Calculated properties

With vdW-DF3-opt2, we obtain for LiZrPtIn (F-43m) a K0 of 127 GPa.
With PBEsol, we obtain for CdMg5S5Se (P3m1) an average electron effective mass of 0.24 m_e.
With GFN1-xTB (tight binding), we obtain for ordered Zr0.25Ti0.75S2 (R-3m) (at 1.5 gigapascals) a lowest zone-center optical phonon frequency (negative if imaginary) of -77.29 cm-1.
With HSE06, we obtain for LaPdGe2Si (I4mm) (+1% biaxial strain parallel to (100)) a DOS within ~0.2 eV of EF of 0.215 states/eV per atom and an average in-plane stress (tensile positive) of 1.687 GPa.
With MACE-MPA-0 (machine-learned potential), we obtain for Cs2SiCl6 (Fm-3m) (remark: without LO-TO splitting) an ω_max(Γ) of 389 cm-1.
With AM05, we obtain for OsAlCl6 (R-3m) (in the OsTlCl6 lattice) a total magnetic moment per atom of 0.12 μB/atom.
Calculations on LuSbCl6 (C2) with PBEsol+D3(BJ) yield an enthalpy of formation of -1.87 eV/atom.
Calculations on CoV2S6 (C2/m) with rev-vdW-DF2 yield a total magnetic moment per atom of 0.10 μB/atom.
With HSE06, we obtain for ordered Cd0.25Zn0.75S (P-4m2) (in the CdZn3Se4 lattice) a calculated Eg^dir of 2.340 eV. When Cd0.25Zn0.75S (alloy, P63mc) is measured, the band gap is 3.2 eV (film, optical absorption).
With LDA+SOC, we obtain for Li6S2Se (I4/mmm) (-0.75% biaxial strain parallel to (001)) a calculated electronic band gap of 2.84 eV.
Calculations on ordered In0.5Al0.5S (I212121) with PET-OMAD-S (machine-learned potential) yield a lowest zone-center optical phonon frequency (negative if imaginary) of -53.64 cm-1.
With PBEsol, we obtain for Cd2ScGe (P4/mmm) (in the Mg2ScGe lattice) a DOS within ~0.2 eV of EF of 0.350 states/eV per atom, a direction-averaged ωp of 5.544 eV, an ab-plane unscreened plasma frequency of 5.770 eV, a c-axis unscreened plasma energy of 5.063 eV, a direction-averaged resistivity scaling figure of merit (ρ0λ) of 13.88 10⁻¹⁶ Ω m² and a resistivity–mean free path product in the basal plane of 12.95 10⁻¹⁶ Ω m².
With PET-OMat-S (machine-learned potential), we obtain for IrNi2GaB (P4/mmm) (remark: without LO-TO splitting) an ω_max(Γ) of 712 cm-1.
Calculations on YTiSe (P4/nmm) with HSE06 yield a lowest zone-center optical phonon frequency (negative if imaginary) of 71.72 cm-1.
With PBEsol, we obtain for Cs3RbLi2P2 (Pm) (remark: doubtful) a low-frequency dielectric constant of 15.1.
Calculations on Pt3Ge2 (P-3m1) (in the Rh3Ge2 lattice) with GAM yield a calculated electronic band gap of 0.00 eV.